rev-vdW-DF2 run on CrP2Se6 (space group R3, No. 146), +1.5% biaxial strain in the (0001) plane finished: magnetic moment per atom = 0.22 Bohr magnetons per atom
PBEsol+SOC run on MgFe2B2 (space group I4/mmm) (remark: not the ground state) finished: magnetic moment per atom = 0.44 Bohr magnetons per atom
optB88-vdW run on MnCo3 (space group R-3m, No. 166) finished: magnetic moment per atom = 1.64 Bohr magnetons per atom; vs lab value: Co0.75Mn0.25 (alloy, Fm-3m): saturation moment per atom = 0.5 μB (magnetisation)
DFT-LDA run on CdMnSe2 (space group Cm, No. 8) finished: magnetic moment per atom = 0.00 Bohr magnetons per atom
HSE06 hybrid DFT run on Fe2AgSe2 (space group I4/mmm, No. 139) finished: magnetic moment per atom = 1.23 Bohr magnetons per atom
HISS run on Mn4CuC2As (space group P-6m2), on the lattice of Mn4AuC2As finished: magnetic moment per atom = 1.91 Bohr magnetons per atom
DFT (PBEsol) run on InNiF6 (space group R-3), spins alternating (10-11) planes finished: magnetic moment per atom = 0.00 Bohr magnetons per atom
HSE06 hybrid DFT run on InMnVF6 (space group P312, No. 149), -2.4% uniaxial strain along [11-20] finished: magnetic moment per atom = 0.78 Bohr magnetons per atom
HSE06 hybrid DFT run on Mg4Mn3S6Se (space group R3m, No. 160) finished: magnetic moment per atom = 1.07 Bohr magnetons per atom
BEEF-vdW run on CrFe2Co (space group I-4m2, No. 119), on the lattice of CrFe2Rh (remark: doubtful) finished: magnetic moment per atom = 0.84 Bohr magnetons per atom
DFT (PBEsol) run on gamma-MnS (space group P63mc), at 1.5 GPa (remark: not the ground state) finished: magnetic moment per atom = 2.40 Bohr magnetons per atom
HSE06 hybrid DFT run on Ni4Cu3 (space group I4/mmm), +0.75% biaxial strain in the (001) plane finished: magnetic moment per atom = 0.44 Bohr magnetons per atom
HSE06 hybrid DFT run on Cu2Mn2TeO6 (space group C2/m, No. 12) (remark: not the ground state) finished: magnetic moment per atom = 0.73 Bohr magnetons per atom
DD-r2SCANH run on MnRh2S4 (space group Fd-3m, No. 227) finished: magnetic moment per atom = 0.00 Bohr magnetons per atom
HSE06 hybrid DFT run on HfCuF6 (space group P-3, No. 147) finished: magnetic moment per atom = 0.12 Bohr magnetons per atom
DFT (PBEsol) run on Sr2NiO4 (space group Fd-3m, No. 227) finished: magnetic moment per atom = 0.57 Bohr magnetons per atom